Calculated properties

formula	space group	system	method	remark	result	experiment
O1 Se1 Zr1	P4/nmm	-	DFT-PBEsol	-	computed direct band gap 0.432 eV	-
Ba2CaSrTaNbO9	P3m1	-	DFT-r2SCAN	-	mean atomic volume 15.3 Å³/atom	-
Al1 In1 N7 Sc5	R3m	-	DFT-HSE06	-	electron effective mass 0.41 mₑ	-
Ca1 O2 Sr1	P4/mmm	cell parameters taken from CaCdO2	evGW0@r2SCAN	-	computed E_g 5.58 eV	-
orthorhombic calcium metagermanate perovskite	-	-	DFT-r2SCAN	-	static dielectric constant 18.1	static permittivity 25 (perovskite, approximate, decompressed high-pressure phase, infrared reflectivity)
Cs1 F4 Na1 Rb2	Imm2	-	r2SCAN+D3(BJ)	-	mean atomic volume 21.2 Å³/atom	-
Al2 As6 Ga5 Sb1	R3m	-	DFT-r2SCAN	-	mass per unit volume 4.888 g cm⁻³; average nearest-neighbor distance 2.466 Å; a-axis length 4.058 Å; unit-cell edge length c 69.58 Å; Sb-site bond length averaged over the 4 nearest neighbours 2.576 Å	-
NaH (sodium hydride)	R3m	-	DFT-r2SCAN	-	computed E_g 3.62 eV	-
O4 Pt1 Sn1	P2/m	-	DFT-PBEsol	-	enthalpy of formation -1.13 eV/atom	-
YScAl2N4	C2/m	+3% biaxial strain in the (001) plane	DFT-PBEsol	-	strain energy 17.85 meV atom⁻¹; average in-plane normal stress (+ tensile, − compressive) 8.693 GPa	-
Cd1 Mg2 Te4 Zn1	P-4m2	-	DFT-r2SCAN	-	harmonic mean of the directional hole effective masses 0.341 mₑ	-
P (elemental phosphorus)	R-3m	at p = 6 GPa	PET-OMat-S+D3(BJ) (machine-learned potential)	-	mean atomic volume 16.7 Å³/atom	P (Cmce) at ambient pressure: volume 19.03 Å³/atom (293 K, diffraction)
C1 N3 Nb2 Ta2	Pmm2	-	vdW-DF-cx	-	N(E) within ~0.2 eV of E_F 0.414 states/eV per atom	-
In3 Sc1 Se6	R3m	-	r2SCAN+D3(BJ)	-	mass per unit volume 5.688 g cm⁻³; average nearest-neighbor distance 2.682 Å; a-axis length 3.932 Å; unit-cell edge length c 56.46 Å; In-site bond length averaged over the 6 nearest neighbours 2.788 Å	-
Al1 Ga3 N2 P2	Cmm2	-	DFT-PBEsol	-	frequency of the lowest Γ-point optical mode (negative values denote imaginary frequencies) 121.0 1/cm	-
Cd1 Hg1 S4 Zn2	I-42m	-	r2SCAN+D3(BJ)	without LO-TO splitting	maximum zone-center phonon frequency (no LO-TO splitting) 320 1/cm	-